First-principles data

(001)-oriented HgSb₄ surface [P2₁/c, no. 14], slab thickness = 19.1 Å by DFT (PBEsol) (remark: doubtful: it includes the strain energy of another functional's geometry) -> surface energy 0.51 J/m²
Ga2AlAs3 [Imm2], (010) surface, 12.1 Å film by PBE+rVV10L (remark: doubtful: it includes the strain energy of another functional's geometry) -> surface energy 0.70 J/m²
(001)-oriented SC16 AlAs surface, slab thickness = 13.9 Å by DFT (LDA) (remark: doubtful: it includes the strain energy of another functional's geometry) -> surface energy 0.70 J/m²
(001)-oriented rock salt ZnO surface, slab thickness = 10.7 Å by DFT (LDA) (remark: doubtful: it includes the strain energy of another functional's geometry) -> surface energy 0.99 J/m²
(112̄0)-oriented CoNiCu surface [P3m1, no. 156], slab thickness = 6.2 Å by PET-OMat-S (machine-learned potential) -> surface energy 2.18 J/m²
(001)-oriented rock salt HfN surface, slab thickness = 4.5 Å by PW91 (remark: doubtful: it includes the strain energy of another functional's geometry) -> surface energy 1.48 J/m²
MnZn [Pm-3m], (110) surface, 8.5 Å film by PET-OMat-S (machine-learned potential) (remark: not the ground state) -> surface energy 1.39 J/m²
(001)-oriented Au₄Ag surface [Immm, no. 71], slab thickness = 14.7 Å by PET-OMAD-S (machine-learned potential) -> surface energy 1.16 J/m²
rock-salt InN [Fm-3m], (110) surface, 11.5 Å film by PBE+D4 (remark: doubtful: it includes the strain energy of another functional's geometry) -> surface energy 1.86 J/m²
(110)-oriented Pt₂Pd₃ surface [Immm, no. 71], slab thickness = 9.1 Å by DFT (PBE) -> surface energy 1.39 J/m²
(100)-oriented CaMn₂Ge₂ surface [I4/mmm, no. 139], slab thickness = 7.9 Å by DFT (PBEsol) -> surface energy 1.62 J/m²
(101̄0)-oriented wurtzite CdTe surface, slab thickness = 12.1 Å by r²SCAN+rVV10 (remark: doubtful: it includes the strain energy of another functional's geometry) -> surface energy 0.32 J/m²
(110)-oriented ThCl₄ surface [I4₁/amd, no. 141], slab thickness = 14.9 Å by DFT (r2SCAN) -> surface energy 0.30 J/m²
(010)-oriented Mn₃Pd₂Au surface [Cmmm, no. 65], slab thickness = 12.0 Å by MACE-MPA-0 (machine-learned potential) -> surface energy 1.38 J/m²
(101̄0)-oriented AlN surface, slab thickness = 8.1 Å by DFT (PBEsol) (remark: doubtful: it includes the strain energy of another functional's geometry) -> surface energy 2.25 J/m²
(110)-oriented Pt surface, slab thickness = 5.6 Å by DFT (PBEsol) (remark: doubtful: it includes the strain energy of another functional's geometry) -> surface energy 2.32 J/m² [observed: Pt (Fm-3m): mean surface energy 2.49 J/m² (by extrapolating the liquid's surface tension to 0 K)]
(001)-oriented alpha-cristobalite SiO₂ surface [P4₁2₁2, no. 92], slab thickness = 10.6 Å by DFT (r2SCAN) (remark: doubtful: it includes the strain energy of another functional's geometry) -> surface energy 2.18 J/m² [observed: SiO2 (phase not stated): mean surface energy 0.287 J/m²]
(001)-oriented fcc Co surface, slab thickness = 13.9 Å by DFT (PBEsol) -> surface energy 2.96 J/m² [observed: Co (Fm-3m): mean surface energy 1.95 J/m² (solid-vapour, near melting point)]
Ga2Al2GeO8 [C2/m], (001) surface, 15.2 Å film by DFT (PBE) (remark: doubtful: it includes the strain energy of another functional's geometry) -> surface energy 1.51 J/m²
(010)-oriented TaNbO₅ surface [P2₁/m, no. 11], slab thickness = 5.7 Å by DFT (r2SCAN) (remark: doubtful: it includes the strain energy of another functional's geometry) -> surface energy 0.77 J/m²
(111)-oriented Fe surface [Fm3̄m, no. 225], slab thickness = 9.8 Å by DFT (PBEsol) (remark: doubtful) -> surface energy 3.16 J/m² [observed: Fe (α (bcc), Im-3m): mean surface energy 2.2 J/m²]
PbGe5 [C2/m], (001) surface, 9.8 Å film by PET-OMat-S (machine-learned potential) -> surface energy 0.83 J/m²
(100)-oriented ZrTiO₄ surface [Pmma, no. 51], slab thickness = 9.7 Å by rigid-ion Morse (force field) -> surface energy 1.70 J/m²
LiAgF4 [P21/c], (001) surface, 8.1 Å film by PET-MAD-S 1.6 (machine-learned potential) -> surface energy 0.27 J/m²
(100)-oriented HfTiO₄ surface [I4̄m2, no. 119], slab thickness = 3.9 Å by DFT (PBE) (remark: doubtful: it includes the strain energy of another functional's geometry) -> surface energy 0.62 J/m²
(100)-oriented WMo₂ surface [Fmmm, no. 69], slab thickness = 7.8 Å by DFT (PBE) (remark: doubtful: it includes the strain energy of another functional's geometry) -> surface energy 3.52 J/m²
(010)-oriented IrPtSi₂ surface [Pmc2₁, no. 26], slab thickness = 12.0 Å by PET-OMAD-S (machine-learned potential) -> surface energy 2.35 J/m²
(112̄0)-oriented HfTaNb₂N₄ surface [P3m1, no. 156], slab thickness = 6.0 Å by DFT (PBE) -> surface energy 2.37 J/m²
(010)-oriented TlTaS₃ surface [Pnma, no. 62], slab thickness = 3.5 Å by PET-OMat-S (machine-learned potential) -> surface energy 0.14 J/m²
(112̄0)-oriented CuPt-type InAlP₂ surface, slab thickness = 16.2 Å by r²SCAN+SOC (remark: doubtful: it includes the strain energy of another functional's geometry) -> surface energy 0.81 J/m²
(110)-oriented InCo surface [Pm3̄m, no. 221], slab thickness = 17.4 Å by DFT (PBEsol) -> surface energy 1.35 J/m²
(100)-oriented PtPdGe₂ surface [Pmn2₁, no. 31], slab thickness = 7.3 Å by DFT (PBEsol) -> surface energy 1.40 J/m²